According to HSE06, the neutral S vacancy (site 1 of 2) in Sn<sub>3</sub>S<sub>2</sub>Se<sub>4</sub> (P3m1, No. 156) (supercell of 36 atoms) has a calculated largest E<sub>g</sub> near the Fermi energy of 0.967 eV and a calculated gap between the highest occupied and lowest unoccupied levels of 0.967 eV.

According to HSE03, the neutral O vacancy (next to 2 Ti) in Pb<sub>2</sub>TiSnO<sub>6</sub> (Amm2, No. 38) (supercell of 30 atoms) has a calculated largest E<sub>g</sub> near the Fermi energy of 1.632 eV and a calculated gap between the highest occupied and lowest unoccupied levels of 0.988 eV.

At the AM05 level, the neutral In vacancy in YScInN<sub>3</sub> (P3m1, No. 156) (supercell of 24 atoms) shows a calculated largest E<sub>g</sub> near the Fermi energy of 1.353 eV and a calculated gap between the highest occupied and lowest unoccupied levels of 0.000 eV.

According to HSE06, Al<sub>8</sub>Se<sub>7</sub>S (Pm, No. 6) has a calculated largest E<sub>g</sub> near the Fermi energy of 1.888 eV and a calculated gap between the highest occupied and lowest unoccupied levels of 1.888 eV.

According to r2SCANh, BeCdHgSe<sub>3</sub> (P3m1, No. 156) has a calculated largest E<sub>g</sub> near the Fermi energy of 1.199 eV and a calculated gap between the highest occupied and lowest unoccupied levels of 1.199 eV.

At the HSE06@PBE level, neutral interstitial Ca in calcium fluoride (Fm-3m, No. 225) (supercell of 24 atoms) shows a calculated largest E<sub>g</sub> near the Fermi energy of 8.651 eV and a calculated gap between the highest occupied and lowest unoccupied levels of 1.320 eV. Experimentally, undoped CaF2 (Fm-3m) has a band gap of 12.0 eV (approximate value).

At the HSE06@PBE level, a neutral Te antisite on the Zn site (site 2 of 2) in MgZnTe<sub>2</sub> (R3m, No. 160) (supercell of 32 atoms) shows a calculated largest E<sub>g</sub> near the Fermi energy of 1.112 eV and a calculated gap between the highest occupied and lowest unoccupied levels of 1.112 eV.

According to PBE, a neutral O vacancy (site 2 of 16) in Ba3SrMo4O16 (P1) (24-atom cell) has a calculated largest E<sub>g</sub> near the Fermi energy of 2.593 eV and a calculated gap between the highest occupied and lowest unoccupied levels of 1.172 eV.

At the HSE06 level, substitutional Li (site 1 of 2) in graphite (carbon) (P6<sub>3</sub>/mmc, No. 194) (x_Li = 3.57%) (remark: doubtful) shows a calculated largest E<sub>g</sub> near the Fermi energy of 0.437 eV and a calculated gap between the highest occupied and lowest unoccupied levels of 0.437 eV. When undoped C (graphite, P63/mmc) is measured, the band gap is 0.0 eV (0 K).

According to LDA, Ta incorporated on the Ti sublattice in Ba<sub>2</sub>ZrTiO<sub>6</sub> (Amm2, No. 38) (1 of 4 replaced) (remark: doubtful: the moment doesn't fit the electron count, so bands are partly filled on this k-mesh) has a calculated largest E<sub>g</sub> near the Fermi energy of 2.258 eV and a calculated gap between the highest occupied and lowest unoccupied levels of 0.000 eV. In the lab, undoped Ba2ZrTiO6 (alloy, Pm-3m) shows a band gap of 3.3 eV (diffuse reflectance).

At the HSE06@PBE level, P incorporated on the N sublattice (site 1 of 6) in GaAl<sub>2</sub>N<sub>3</sub> (Cm, No. 8) (1 of 18 replaced) shows a calculated largest E<sub>g</sub> near the Fermi energy of 3.395 eV and a calculated gap between the highest occupied and lowest unoccupied levels of 3.395 eV. As measured, GaAl2N3 (alloy, P63mc) has a band gap of 4.87 eV (film, optical transmittance and reflectance).

At the LDA level, In incorporated on the Ga sublattice (site 2 of 5) in Ga<sub>5</sub>AlAs<sub>6</sub> (P3m1, No. 156) (1 of 15 replaced) shows a calculated largest E<sub>g</sub> near the Fermi energy of 0.261 eV and a calculated gap between the highest occupied and lowest unoccupied levels of 0.261 eV.